Calculated properties

Calculations on Sr$_2$Rh$_4$B (strontium rhodium boride) (space group I4/mmm) with r2SCAN yield a largest atomic moment of 0.40 μB, a magnetisation of 0.12 T, a size of the spin polarisation at Fermi level of 48 % and a lead of parallel spins over the best other order of 6 meV per magnetic atom.
Calculations on NbSb (space group P4/n) with r2SCAN yield a volume of 22 Å³ per atom.
Calculations on Ru2Ir3Sb5Te5 (space group Pc) with r2SCAN+rVV10 yield a density of 9.92 g/cm³ and a cohesive energy of 4.61 eV/atom.
With r2SCAN+rVV10, we obtain for W10S19 (space group Pmc21) a density of 7.67 g/cm³, an energy above competing phases of 36 meV/atom and a cohesive energy of 5.78 eV/atom.
With r2SCAN, we obtain for IMo$_2$NbTe$_5$ (space group Pmmn) a net magnetic moment of 0.0 μB per atom.
Calculations on AgBa$_{12}$LaLu$_{22}$O$_{48}$ (space group Pm) with HSE06 yield a calculated band gap of 1.6 eV.
Calculations on Co4GeSi7 (space group P-43m) with r2SCAN yield a volume of 13 Å³ per atom.
With r2SCAN, we obtain for AgF$_2$ (silver fluoride) (space group Cmc2$_1$) a shear modulus of 6 GPa and a Young's modulus of 17 GPa.
With r2SCAN+rVV10, we obtain for NaBiO$_3$ (sodium bismuth oxide) (space group P$\bar{3}$1c) a calculated band gap of 1.7 eV. Measurements on NaBiO3 (R-3) find an optical gap of 2.6 eV (at an unstated temperature).
With r2SCAN+rVV10, we obtain for the (110) facet of NiTh$_2$N$_3$ (nickel thorium nitride) (space group Immm) a surface energy of 1.6 J/m².
With r2SCAN, we obtain for Ni$_{26}$RuPt$_{50}$Zn intermetallic (space group P3) (remark: the magnetic order is undecided) a net magnetic moment of 0.0 μB per atom.
Calculations on Cs$_2$AuH$_2$ (cesium gold hydride) (space group P4/mnc) with r2SCAN+rVV10 yield a density of 4.20 g/cm³, an energy above competing phases of 55 meV/atom, a cohesive energy of 2.26 eV/atom and a states at Fermi level of 0.42 per eV per atom.